Simulation summary

Q: What does HSE06 give for GdAlO3 (R-3c)?
A: The calculated smallest direct band-gap energy E_g,dir is 6.57 eV.
Measurements on GdAlO3 (Pnma) find an optical gap of 7.08 eV (host exciton energy).

Task: estimate the HSE06 result for Ba2AgInTe3 (Cmce, #64).
Answer: calculated smallest direct band-gap energy E_g,dir 0.94 eV and calculated fundamental gap including spin–orbit effects 0.67 eV

Task: estimate the HSEsol result for LiLaCdTeO6 (Pc, #7).
Answer: calculated smallest direct band-gap energy E_g,dir 4.63 eV, calculated fundamental gap including spin–orbit effects 4.47 eV, density 6.72 g/cm³ and energy relative to competing phases 37 meV atom⁻¹

Task: estimate the r2SCAN result for La4AsN3 (Pmmn, #59).
Answer: calculated smallest direct band-gap energy E_g,dir 0.22 eV

Q: What does HSE06 give for cubic spinel Zn2GeO4 (Fd-3m)?
A: The calculated smallest direct band-gap energy E_g,dir is 3.47 eV and the calculated fundamental gap including spin–orbit effects is 3.47 eV.
In the lab, Zn2GeO4 (R-3) shows a band gap of 4.4 eV (powder, diffuse reflectance) and a band gap of 4.68 eV.

Q: What does HSE06 give for Mg3Se2S (P6_3/mmc, #194)?
A: The calculated smallest direct band-gap energy E_g,dir is 3.58 eV.

Q: What does HSE06 give for KTeOF5 (P4/nmm, #129)?
A: The calculated smallest direct band-gap energy E_g,dir is 5.34 eV and the calculated fundamental gap including spin–orbit effects is 5.32 eV.

Task: estimate the r2SCAN+rVV10 result for NaGaTe2 (I4/mcm, #140).
Answer: calculated smallest direct band-gap energy E_g,dir 0.63 eV

Task: estimate the HSE06 result for Mg4NiTe4 (R3m).
Answer: calculated smallest direct band-gap energy E_g,dir 1.42 eV

Q: What does HSE06 give for Y2WO6 (P2_12_12_1, #19)?
A: The calculated smallest direct band-gap energy E_g,dir is 5.10 eV, the density is 6.52 g/cm³ and the energy relative to competing phases is 8 meV atom⁻¹.
In the lab, Y2WO6 (P21/m) shows a density of 6630 kg/m³.

Q: What does HSEsol give for Li2SeBr6 (P4_2/mnm, #136)?
A: The calculated smallest direct band-gap energy E_g,dir is 2.54 eV, the calculated fundamental gap including spin–orbit effects is 2.25 eV, the density is 4.13 g/cm³ and the energy relative to competing phases is 72 meV atom⁻¹.

Q: What does HSE06 give for GdTiTaO6 (Pnc2, #30)?
A: The calculated smallest direct band-gap energy E_g,dir is 5.18 eV.